DFT-r2SCAN gives a neutral Na vacancy in NaBiF6 in Fm-3m (32-atom cell) a largest spin moment on one atom of 0.099 μB.
DFT-PBE predicts that N substituting for O (site 2 of 4) in HfSi3O8 in P2/m (6.25% N) (remark: doubtful) has a largest spin moment on one atom of 0.230 μB.
DFT-PBEsol gives Zr substituting for Y in RbYF4 in R-3m (1 in 4) (remark: doubtful) a largest spin moment on one atom of 0.752 μB.
WC predicts that PVO₄ in I4̄ has a largest spin moment on one atom of 1.828 μB. Measurements on PVO4 (Cmcm) find an ordered moment of 0.8 μB (for V, 2 K, neutron powder diffraction).